DFT results

## Cs₃NaTe₄ in Immm, uniaxial strain ε = +1.6% along [001]
DFT-r2SCAN results
calculated smallest direct gap: 0.972 eV

## InAl₂C in R-3m
DFT-HSE06 results
density of states within about 0.2 eV of the Fermi level: 0.108 states/eV per atom

## Mg₆S₂SeTe₃ in P3m1
PBEsol+D3 results
calculated smallest direct gap: 1.611 eV

## CsCuBr2 in P4/nmm
DFT-r2SCAN results
remark: doubtful: the result may have an error that comes from the set-up or the analysis
electron effective mass: 0.35 m_e

## Pt5PbP in P4/mmm
DFT-PBEsol results
formation energy: -0.2 eV/atom

## MgZn₂O₃ in P-3m1, +1.6% biaxial strain in (0001), no Poisson relaxation
mBJ results
calculated smallest direct gap: 3.291 eV
measured: MgZn2O3 (alloy, P63mc): band gap 3.99 eV (film, optical transmission)

## Ti₃Co₅Al₂ in P4/mmm
rMS-RPBEl results
remark: doubtful: it includes the strain energy of another functional's geometry
formation energy: -0.6 eV/atom

## NbWRu₂Rh₂ in Imm2
DFT-r2SCAN results
density of states within about 0.2 eV of the Fermi level: 1.243 states/eV per atom

## C14H14N4O6 in P-1, +2.4% uniaxial strain along [010]
rVV10 results
volume: 9 Å³/atom
measured: unstrained C14H14N4O6 (P-1): volume 9.08 Å³/atom (100 K, diffraction)

## Zr₂Ti₂Si₃GeTe₄ in C2
PET-MAD-S 1.6 (machine-learned potential) results
remark: doubtful: it relaxed to a cell whose proportions differ from the given one's by over 8%
formation energy: -0.8 eV/atom

## IrAgNi₂Al₄ in I4mm
DFT (LDA) results
volume: 13 Å³/atom

## SbCl₅ in P6₃/mmc
rev-vdW-DF2 results
volume: 31 Å³/atom
measured: volume 31.50 Å³/atom (diffraction)

## CrF6 in R-3
DFT-HSE06 results
calculated smallest direct gap: 3.462 eV

## Sc₃BiTe₂ in Immm
DFT-PBEsol results
formation energy: -1.0 eV/atom

## Ni₃Pd in I4/mmm, in the ferromagnetic phase
OFR2 results
density of states within about 0.4 eV of the Fermi level: 1.334 states/eV per atom
spin polarisation near the Fermi level: -70.57 %
largest spin moment on one atom: 0.765 μB

## L12 FePd₃, 7.5 GPa
DFT-PBEsol results
volume: 14 Å³/atom

## AgAuSn in F-43m
M06-SX results
calculated band gap: 0.0 eV

## Pt₂CuAl in Pmmm
DFT-HSE06 results
bulk modulus: 207 GPa

## Cd₅S₂Se₃ in I4/mmm
PET-MAD-S 1.6 (machine-learned potential) results
formation energy: -0.7 eV/atom

## D03-ordered Fe₃Al, +2% biaxial strain in (111), no Poisson relaxation
SCAN+rVV10 results
density of states within about 0.2 eV of the Fermi level: 0.930 states/eV per atom
mean Fermi velocity: 2.926 10⁵ m/s
spin polarisation near the Fermi level: -63.13 %
largest spin moment on one atom: 2.636 μB
measured: unstrained Fe3Al (D03, Fm-3m): ordered moment 2.14 μB (for Fe, the other Fe site, not Fe1)

## ZrTe₃ in P4/nmm
DFT-PBEsol results
volume: 28 Å³/atom
measured: ZrTe3 (P21/m): volume 28.95 Å³/atom (293 K, diffraction)

## Zr8Fe2InGa5 in I4/mmm
PET-OMat-S (machine-learned potential) results
remark: doubtful: it relaxed to a cell whose proportions differ from the given one's by over 8%; without LO-TO splitting
highest zone-center phonon: 226 cm-1

## hexagonal ZrO in P-62m, at 20 GPa
DFT-HSE06 results
calculated band gap: 0.0 eV

## Zr₂VS₄Te₂ in Cm
HSE03 results
calculated band gap: 0.0 eV